{"formula": "Au3Cu5Sb8", "sg": "P-3m1", "case": "+2% biaxial strain in the (0001) plane, other dimensions held", "xc": "r²SCAN", "calculated band gap [eV]": 0.0}
{"formula": "WGe3O8", "sg": "C2", "case": "in the unit cell of WSi3O8", "xc": "HSEsol", "calculated band gap [eV]": 2.1}
{"formula": "gallium nitride (GaN)", "xc": "HSE", "calculated band gap [eV]": 3.2, "experiment": "band gap 3.39 eV (bulk)"}
{"formula": "trigonal Se", "sg": "P3221", "xc": "HSE", "calculated band gap [eV]": 1.1, "experiment": "band gap 1.8 eV (0 K)"}
{"formula": "PbMgSeTe", "sg": "P3m1", "case": "pressure: 4.5 GPa", "xc": "HSE", "calculated band gap [eV]": 1.1}
{"formula": "aluminum nitride (AlN)", "sg": "Fm-3m", "case": "pressure: 3 GPa", "xc": "GW (G0W0 from PBEsol)", "calculated band gap [eV]": 6.2, "experiment": "AlN (P63mc) at ambient pressure: band gap 6.1 eV (direct)"}
{"formula": "Ca3Ag3P2Sb", "sg": "P-6", "case": "on the lattice of Ca3Ag3P2As", "xc": "GGA-PBE", "calculated band gap [eV]": 0.0}
{"formula": "hafnium silicate (HfSiO4)", "sg": "Fmmm", "xc": "MS2", "calculated band gap [eV]": 4.6, "experiment": "HfSiO4 (amorphous): band gap 6.0 eV"}
{"formula": "Ga3AlSb4", "sg": "Amm2", "case": "+2% uniaxial strain along [010]", "xc": "PBE0@PBE", "calculated band gap [eV]": 1.4}
{"formula": "SnPtS2Se2", "case": "2D slab, both in-plane lattice constants changed by +1.2%", "xc": "HSEsol", "calculated band gap [eV]": 1.8}
{"formula": "Ge4InBi3Te10", "sg": "Pm", "xc": "r²SCAN", "calculated band gap [eV]": 0.3}
{"formula": "IrPt3Ge2Si2", "sg": "Pm", "case": "(001) plane strained biaxially by +3%", "xc": "LDA (VWN)", "calculated band gap [eV]": 0.0}
{"formula": "Mg4ZnSe5", "sg": "I4/m", "xc": "r²SCAN", "calculated band gap [eV]": 1.5}
{"formula": "LaLuAl2O6", "sg": "Pm", "xc": "r²SCAN", "calculated band gap [eV]": 2.7}
{"formula": "Cu2ZnSnS4", "sg": "I-42m", "case": "+0.75% shear strain between [110] and [001]", "xc": "AM05", "remark": "doubtful: so small a gap may close between the k-points", "calculated band gap [eV]": 0.1}
{"formula": "WVC2", "sg": "Pmm2", "case": "(100) plane strained biaxially by -1.5%", "xc": "r²SCAN", "calculated band gap [eV]": 0.0}
{"formula": "Mo2S3Se", "case": "2D slab", "xc": "GGA-PBEsol", "calculated band gap [eV]": 1.7}
{"formula": "TaNbAl6", "sg": "C2/m", "case": "+2.4% uniaxial strain along [001]", "xc": "GGA-PBEsol", "calculated band gap [eV]": 0.0}
{"formula": "ScBN2", "sg": "Aem2", "case": "in the unit cell of AlBN2", "xc": "DFT-LDA", "calculated band gap [eV]": 0.9}
{"formula": "cubic zirconia", "xc": "mBJ", "calculated band gap [eV]": 4.5, "experiment": "band gap 5.8 eV (cubic fluorite, indirect)"}
{"formula": "BaSrHfPbO6", "sg": "F-43m", "xc": "GGA-PBE", "calculated band gap [eV]": 2.2}
{"formula": "BiTaSe4", "sg": "Cmmm", "xc": "PW91", "calculated band gap [eV]": 0.0}
{"formula": "Lu2PN", "sg": "P4/mmm", "xc": "optB88-vdW", "calculated band gap [eV]": 0.0}
{"formula": "3R-MoS2", "sg": "R3m", "case": "+2.4% uniaxial strain along [11-20]", "xc": "HSE", "calculated band gap [eV]": 1.2}
{"formula": "PtMoS2Te2", "sg": "P3m1", "xc": "DFT-LDA", "calculated band gap [eV]": 0.0}
{"formula": "BaSi6", "sg": "Cmcm", "xc": "PW91", "calculated band gap [eV]": 0.0}
{"formula": "Cs4F2ICl", "sg": "P4/mbm", "xc": "PBE0@PBE", "calculated band gap [eV]": 5.9}
{"formula": "WMoO4", "sg": "P-6m2", "case": "+1% uniaxial strain along [1-100]", "xc": "HSE", "calculated band gap [eV]": 0.9}
{"formula": "AlB5N6", "sg": "P-62m", "case": "ε_[1-100] = -3%, uniaxial", "xc": "r2SCAN+D4", "calculated band gap [eV]": 4.3}
{"formula": "lanthanum niobate (LaNbO4)", "sg": "Cmmm", "case": "pressure: 1.5 GPa", "xc": "HSE06@PBE", "calculated band gap [eV]": 3.9, "experiment": "LaNbO4 (monoclinic fergusonite, C2/c) at ambient pressure: band gap 4.35 eV (powder, UV-vis diffuse reflectance)"}
{"formula": "InGaSTe2", "case": "sheet, on the lattice of InSbSTe2", "xc": "GGA-PBEsol", "calculated band gap [eV]": 0.0}
{"formula": "YOI", "sg": "P4/nmm", "case": "on the lattice of BiOI", "xc": "GW (G0W0 from PBE)", "calculated band gap [eV]": 5.0}